{"compound": "ScSe", "space_group": "P63/mmc, #194", "method": "vdW-DF-cx", "atomic volume [Å^3/atom]": 20.1, "observed": "ScSe (Fm-3m): volume 20.09 Å³/atom (diffraction)"}
{"compound": "CoCuSnBi", "space_group": "P3m1, #156", "system": "neutral native Bi interstitial, 36-atom host supercell, chemical potentials taken from the elemental phases", "method": "DFT-HSE06", "remark": "doubtful: it includes the strain energy of another functional's geometry", "defect formation energy [eV]": 1.81}
{"compound": "Nb4NiPt3", "space_group": "Fmm2, #42", "method": "SG4", "near-Fermi-level density of states (DOS, window half-width ≈ 0.4 eV) [states/eV per atom]": 0.888}
{"compound": "Hf4ZrC5", "space_group": "I4/mmm, #139", "system": "(110) surface plane, 9.2 Å thick", "method": "HSE12s", "remark": "doubtful: it includes the strain energy of another functional's geometry", "surface formation energy [J/m²]": 1.87}
{"compound": "Ag9Cu3Sn4", "space_group": "Pm", "system": "Ge substituting for Sn (site 4 of 4), 1 in 8", "method": "DFT-HSE06", "remark": "doubtful: it includes the strain energy of another functional's geometry", "substitution energy E_sub [eV]": 0.52}
{"compound": "beta-NaBH4", "space_group": "P42/nmc, #137", "system": "(001) surface plane, 11.6 Å thick", "method": "DFT-r2SCAN", "computed energy band gap [eV]": 6.60}
{"compound": "Ta4CoAl", "space_group": "P4/mcc, #124", "method": "DFT-PBEsol", "near-Fermi-level density of states (DOS, window half-width ≈ 0.4 eV) [states/eV per atom]": 0.858}
{"compound": "PtAu3In2", "space_group": "C2/m, #12", "system": "(100) surface plane, 19.0 Å thick", "method": "DFT-PBEsol", "vacuum work function [eV]": 4.55}